Calculated properties

Q: What does r2SCAN meta-GGA give for chalcopyrite MgSiN2 (I-42d) (biaxial ε∥ = -2.4%, (001) plane)?
A: The strain energy per atom is 7.680 meV atom⁻¹ and the mean in-plane stress σ∥ (positive = tensile) is -4.897 GPa.

Task: estimate the DFT (PBEsol) result for geversite (PtSb2).
Answer: electronic density of states near the Fermi level (within about 0.4 eV) 0.173 states/eV per atom, Hill-averaged shear modulus GH 62.31 GPa, VRH Young's modulus 159.7 GPa, C11 237.7 GPa, C12 63.68 GPa and C44 49.71 GPa
Experimentally, it has a C11 of 260 GPa (pyrite, single crystal, 298 K, ultrasonic pulse-echo), a C12 of 68 GPa (pyrite, single crystal, 298 K, ultrasonic pulse-echo) and a C44 of 59 GPa (pyrite, single crystal, 298 K, ultrasonic pulse-echo).

Q: What does DFT (PBEsol) give for orthorhombic TaVN2 (Imm2)?
A: The ρ is 11.27 g/cc, the mean nearest-neighbor separation is 2.120 Å, the cell parameter a is 2.846 Å, the unit cell dimension b is 5.501 Å, the unit-cell edge length c is 4.893 Å and the average distance from the Ta site to its 6 nearest neighbors is 2.142 Å.

Q: What does RPBE give for monoclinic Sc5GaN6 (C2/m)?
A: The theoretical min. direct gap is 0.838 eV.

Q: What does r2SCAN meta-GGA give for monoclinic In3AlB2N6 (Cm) (at 2.5 GPa)?
A: The directionally averaged hole effective mass (harmonic mean) is 0.454 mₑ.

Task: estimate the PW91 result for a sheet of CdI2 (-2% biaxial strain in its plane).
Answer: electron band mass 0.48 mₑ

Q: What does SevenNet-l3i5 (machine-learned potential) give for Si (I-43m) (+2.4% uniaxial strain along [001])?
A: The average volume per atom is 22.8 Å^3/atom.
When unstrained Si (Fd-3m) is measured, the volume is 20.02 Å³/atom (diffraction).

Task: estimate the DFT (PBE) result for tetragonal In2ClBr (P4/mmm) (remark: doubtful).
Answer: electron band mass 0.18 mₑ

Task: estimate the DFT (PBE) result for hydrophilite (CaCl2).
Answer: cell parameter a 6.401 Å, unit cell dimension b 6.502 Å, unit-cell edge length c 4.196 Å, ρ 2.111 g/cc, mean nearest-neighbor separation 2.761 Å and shortest Cl nearest-neighbour distance 2.761 Å
In experiments on it, a = 6.261, b = 6.429, c = 4.167 Å (298 K, X-ray powder diffraction, on the paper's own axes) and the density is 2.2 g/cm³ (hydrophilite, X-ray).

Task: estimate the MACE-MPA-0+D3(BJ) (machine-learned potential) result for HAlO2 (Pmmn).
Answer: Hill-averaged shear modulus GH 34.41 GPa, VRH Young's modulus 89.55 GPa and energy relative to the Pnma phase 56.50 meV atom⁻¹
Experiment gives HAlO2 (Pmn21) a shear modulus of 145.2 GPa (single crystal, Brillouin scattering).

Q: What does r2SCAN meta-GGA give for trigonal InGa5SbAs5 (P3m1) (biaxial ε∥ = -1%, (0001) plane)?
A: The average volume per atom is 24.3 Å^3/atom.

Q: What does GW (G₀W₀@PBE) give for B4 MgO ((11-20) biaxial strain, ε∥ = +3%, ε⊥ = 0)?
A: The theoretical band gap is 5.32 eV.
When unstrained MgO (Fm-3m) is measured, the band gap is 7.8 eV.

Task: estimate the HSE06 hybrid DFT result for a nanosheet of SnSb2Te4 (remark: doubtful: the step to a band edge, which was taken from another method's bands, may not hold here).
Answer: theoretical band gap 0.75 eV

Task: estimate the DFT (PBEsol) result for a nanosheet of AlCl3 (biaxially strained in plane by +3%).
Answer: theoretical min. direct gap 5.381 eV

Q: What does PW91 give for beta-Co?
A: The Debye temperature ΘD from the average sound velocity is 498.7 K.
In experiments on it, the Debye temperature is 410 K (cubic).

Task: estimate the PBE+D3(BJ) result for α-LiAlO2 (R-3m) (+1% uniaxial strain parallel to [0001]) (remark: without LO-TO splitting).
Answer: ω_max(Γ) 734 1/cm

Q: What does PW91 give for auricupride (AuCu3) (remark: doubtful)?
A: The mean Fermi speed is 8.691 10⁵ m/s.

Q: What does optB88-vdW give for TaNbAs2 (Imm2)?
A: The incompressibility is 167 GPa.

Task: estimate the DFT (PBEsol) result for tetragonal In2PAs (P-4m2) (+2% uniaxial strain parallel to [001]).
Answer: cell parameter a 4.200 Å, unit-cell edge length c 6.097 Å, ρ 5.180 g/cc, mean nearest-neighbor separation 2.580 Å, shortest P nearest-neighbour distance 2.565 Å and distance from phosphorus to the furthest atom in its first coordination sphere 2.565 Å

Task: estimate the AM05 result for monoclinic MgZnO2 (Pm) (biaxial ε∥ = +2%, (010) plane).
Answer: directionally averaged hole effective mass (harmonic mean) 0.909 mₑ

Q: What does PBEsol+D3(BJ) give for B1 SrS (+3% uniaxial strain parallel to [001])?
A: The average volume per atom is 26.2 Å^3/atom.
As measured, unstrained SrS (Fm-3m) has a volume of 27.27 Å³/atom (diffraction).

Task: estimate the PET-MAD-S 1.6 (machine-learned potential) result for cubic SnSe (Fm-3m) (at the lattice parameters of GeSe).
Answer: incompressibility 112 GPa
Measurements on unstrained SnSe (Pnma) find a bulk modulus of 31 GPa (isothermal).

Q: What does DFT-LDA give for rhombohedral K4ZnBiAs (R3m) (biaxial ε∥ = -0.5%, (10-10) plane)?
A: The theoretical min. direct gap is 0.412 eV.

Q: What does DFT (PBEsol) give for HfNb2WN4 (Pmm2) (+0.5% biaxial strain in the (001) plane)?
A: The electronic density of states near the Fermi level (within about 0.2 eV) is 0.205 states/eV per atom, the strain energy per atom is 1.018 meV atom⁻¹ and the mean in-plane stress σ∥ (positive = tensile) is 3.307 GPa.